First-principles data

a dielectric-dependent hybrid+SOC gives KNbO3/SrSnO3 on PbSnO3(001) a hole barrier from the first layer into the second of 0.787 eV, a computed first layer's gap of 2.75 eV and a computed second layer's gap of 4.18 eV. r²SCAN predicts that the (221) surface of TmNi2RuBe2 in Cmmm (no spin) has a surface energy of 2.29 J/m2. r2SCAN+rVV10 gives P63/mmc Mg(0001) on Pm-3m BaMoO3(111) a work of separation of 1.58 J/m², a shortest distance across of 2.24 Å and a contact potential of -0.134 eV. r²SCAN gives Ni4 P4 Ta5 in I4/m a volume of 13.2 Å³/atom. r²SCAN predicts that YGe on Si(110) has an interface energy of -0.148 J/m². r2SCAN+rVV10 predicts that Pm-3m CoAl(110) on P63mc GaN(11-20) has a shortest distance across of 2.05 Å and an interface dipole of 0.598 eV. r2SCAN+rVV10 predicts that KMgF₃ (100) deposited on NaCl (100) has a work of separation of 0.765 J/m², a shortest distance across of 2.50 Å and an interface dipole of -0.388 eV. r2SCAN+rVV10 predicts that Fm-3m BaO(100) on Fm-3m HoN(100) has a work of separation of 0.589 J/m², a shortest distance across of 2.23 Å and an interface dipole of -1.37 eV. r2SCAN+rVV10 gives Fm-3m Ar(110) on Cmc21 Si2N2O(110) a work of separation of 0.102 J/m², a shortest distance across of 3.21 Å and an interface dipole of -0.0436 eV. r2SCAN+rVV10 with HSE06 band edges gives the Al (110)/In₂O₃ (110) interface, lattice match 2 (remark: this method failed a lab check: a barrier's change between two metals on one substrate) an electron barrier of -0.521 eV and a hole barrier of 3.12 eV. r2SCAN+rVV10 predicts that ThO₂ (110) deposited on Bi₂O₂Se (103) has a work of separation of 0.817 J/m², a shortest distance across of 2.30 Å and an interface dipole of -1.12 eV. r2SCAN+rVV10 with HSE06 band edges gives a film of PbF₂ (110) on CdSnAs₂ (110) a valence offset (film less substrate) of -2.89 eV and a conduction offset (film less substrate) of 2.35 eV. r2SCAN+rVV10 predicts that F-43m AlSb(110) on Fm-3m CsF(110), fit 3 has a work of separation of 0.899 J/m², a shortest distance across of 1.80 Å and an interface dipole of 4.69 eV. r2SCAN+rVV10 with HSE06 band edges gives Nb (110) on a Sc₂O₃ (110) substrate an electron barrier of 1.53 eV. r2SCAN+rVV10 gives rhombohedral CuAlO₂ (011̄2) deposited on CuBr (110) a work of separation of 0.307 J/m², a shortest distance across of 1.99 Å and an interface dipole of -0.654 eV. r²SCAN gives the WC/CdSe (0001̄) contact an interface energy of 2.03 J/m². r2SCAN+rVV10 predicts that Cu (100) deposited on ScS (100) has a work of separation of 1.63 J/m², a shortest distance across of 2.40 Å and a contact potential of 1.86 eV. r2SCAN+rVV10 gives Fm-3m Au(110) on P-4m2 AlInAs2(100) [zincblende (110)] (remark: this method failed a lab check: work of separation) a work of separation of 1.46 J/m². HSE06+SOC gives the GaAs/AlAs heterojunction, coherently strained to (001)-oriented GaAs an electron barrier from the first layer into the second of 0.0801 eV, a hole barrier from the first layer into the second of 0.587 eV, a computed first layer's gap of 1.30 eV and a computed second layer's gap of 1.97 eV. Measurements on the interface of AlAs with GaAs find a valence band offset of 0.45 eV (GaAs's edge is the higher, summary of experimental conduction and valence offsets). Measurements on the interface of GaAs with AlAs find a conduction band offset of 0.29 eV (AlAs's edge is the higher, 300 K). r2SCAN with HSE06 band edges gives Pt3Au on amorphous ZrO2 (remark: a learned potential made the glass; doubtful) a hole barrier of 2.89 eV. r2SCAN+rVV10 gives Fm-3m Ag(100) on F-43m CuI(110) (remark: this method failed a lab check: work of separation) a work of separation of 0.868 J/m². HSE06+SOC predicts that In0.125Al0.3125Ga0.5625As/ZnSe0.875Te0.125 on In0.125Ga0.875As(110) (remark: this method failed a lab check: barrier for electrons) has an electron barrier from the first layer into the second of -0.0822 eV. r2SCAN+rVV10 predicts that MgB₇ (001) deposited on Zn₂SnO₄ (101) [spinel (111)] has a work of separation of 2.33 J/m², a shortest distance across of 1.48 Å and an interface dipole of 0.331 eV. r²SCAN predicts that anti-NiAs-type NbN has a volume of 10.7 Å³/atom. When it is measured, the volume is 10.55 Å³/atom (diffraction).